Computed values

Task: estimate the r2SCAN result for VNb (Fd-3m).
Answer: DOS near EF (about ±0.2 eV) 1.561 states/eV per atom and mean magnitude of the group velocity on the Fermi surface 4.040 10⁵ m/s

Q: What does HSE06 give for Y2AlInO6 (Cm) (-1% biaxial strain in the (100) plane)?
A: The calculated bandgap energy is 4.47 eV.

Task: estimate the LAK result for ScGaN2 (C2/m) (on the lattice of ScInN2).
Answer: calculated direct gap Eg,dir 1.566 eV

Task: estimate the WC result for IrPt2Zn (P4/mmm).
Answer: DOS near EF (about ±0.2 eV) 0.782 states/eV per atom and mean magnitude of the group velocity on the Fermi surface 4.435 10⁵ m/s

Task: estimate the r²SCAN+D3(BJ) result for HfSeH2 (R-3m) (-3% (0001) biaxial strain).
Answer: lowest optical phonon frequency at Γ (imaginary shown as negative) 49.71 cm⁻¹

Task: estimate the r2SCAN result for BaSrScAsO6 (F-43m).
Answer: static relative permittivity 24.0

Task: estimate the PET-OMat-S+D3(BJ) (machine-learned potential) result for Al4AsP3 (Amm2).
Answer: elastic Debye temperature θD 485.8 K

Q: What does r2SCAN give for ZrAuAl2 (P4/mmm)?
A: The a is 4.176 Å, the unit-cell edge length c is 3.985 Å, the calculated density is 8.174 g/cc and the mean nearest-neighbor separation is 2.886 Å.

Task: estimate the optB88-vdW result for WNi4 (I4/m) (+2% uniaxial strain along [100], other dimensions held).
Answer: calculated bandgap energy 0.00 eV

Task: estimate the LDA result for FeSi (Pm-3m).
Answer: DOS near EF (about ±0.2 eV) 0.370 states/eV per atom and mean magnitude of the group velocity on the Fermi surface 1.773 10⁵ m/s

Q: What does WC give for Sr5Ca3N4Se (Cm) (remark: doubtful: it includes the strain energy of another functional's geometry)?
A: The mixing energy relative to Ca8N4Se and Sr8N4Se in the F-43m structure is -21.18 meV per atom.

Task: estimate the HISS result for alpha-YC2.
Answer: lowest optical phonon frequency at Γ (imaginary shown as negative) 337.8 cm⁻¹

Task: estimate the r2SCAN result for KZn2GaSe4 (I-4).
Answer: cell volume per atom 26.7 Å3/atom

Q: What does r2SCAN give for SrCa2As2 (P-3m1) (-1.2% (0001) biaxial strain)?
A: The E_strained − E_unstrained is 2.197 meV per atom and the direction-averaged in-plane stress σip (positive for tension) is -0.972 GPa.

Task: estimate the r2SCAN result for Zr3Mn2Pd (P4/mmm) (remark: without LO-TO splitting).
Answer: highest-frequency Γ mode without LO–TO splitting 262 cm⁻¹

Q: What does r²SCAN+rVV10 give for I-Cu2WS4 (I-42m)?
A: The cell volume per atom is 21.0 Å3/atom.

Task: estimate the HSE06 result for LaScCu2O4 (P-3m1).
Answer: calculated bandgap energy 3.58 eV

Task: estimate the SCAN result for Nb4SiC2P (P-6m2).
Answer: DOS near EF (about ±0.2 eV) 0.325 states/eV per atom

Task: estimate the r2SCAN result for alpha-Sn (Fd-3m) (+4.5% biaxial strain in the (001) plane).
Answer: DOS near EF (about ±0.2 eV) 0.072 states/eV per atom, E_strained − E_unstrained 27.38 meV per atom and direction-averaged in-plane stress σip (positive for tension) 2.567 GPa

Task: estimate the WC result for Ba2AlVO6 (Fm-3m).
Answer: calculated bandgap energy 1.40 eV

Q: What does r2SCAN give for ZrVRu2 (P4/mmm)?
A: The ΔHf is -0.41 eV/atom.

Task: estimate the r²SCAN+rVV10 result for rock-salt TiC (Fm-3m).
Answer: DOS near EF (about ±0.2 eV) 0.127 states/eV per atom, direction-averaged Drude plasma frequency 3.814 eV and product of resistivity and electron mean free path, averaged over directions 23.37 10⁻¹⁶ Ω m²

Task: estimate the r2SCAN result for Na2Mg2AsSb (P4mm).
Answer: conduction-band effective mass 0.22 mₑ

Task: estimate the PBEsol result for RbNaTeCl6 (P312).
Answer: lowest optical phonon frequency at Γ (imaginary shown as negative) 17.79 cm⁻¹, mean clamped-ion dielectric constant 2.889, directionally averaged long-wavelength refractive index 1.700 and ne − no -0.067

Q: What does LDA give for HfPdSi (C2/m) (remark: doubtful: it includes the strain energy of another functional's geometry)?
A: The structural energy difference relative to the Pnma form is 92.92 meV per atom.

Q: What does HSE06 give for YZnGa (P63mc) (at a pressure of 4 GPa)?
A: The calculated bandgap energy is 0.00 eV.

Task: estimate the PET-MAD-S 1.6 (machine-learned potential) result for FrRb2Ag3Sb2 (R-3m) (remark: without LO-TO splitting).
Answer: highest-frequency Γ mode without LO–TO splitting 194 cm⁻¹

Task: estimate the r2SCAN result for LiNa2CuO2 (I4/mmm) (remark: doubtful).
Answer: harmonic mean of the directional hole effective masses 2.710 mₑ

Q: What does optB88-vdW give for LiCaCl3 (R3c)?
A: The calculated bandgap energy is 5.82 eV.

Task: estimate the HSE12 result for MgHg3S4 (P-43m).
Answer: cell volume per atom 25.0 Å3/atom

Task: estimate the PBEsol result for V4ZnC2P (P-6m2).
Answer: elastic constant C33 312.2 GPa, elastic constant C44 146.0 GPa, Poisson's ratio (Voigt–Reuss–Hill average) 0.224, longitudinal acoustic velocity (polycrystalline average) 7.865 km s⁻¹, isotropic aggregate VS 4.691 km s⁻¹ and elastic Debye temperature θD 690.3 K

Q: What does PBEsol give for CoSi2 (I4/mcm)?
A: The cell volume per atom is 11.8 Å3/atom.
In the lab, CoSi2 (Fm-3m) shows a volume of 12.87 Å³/atom (diffraction).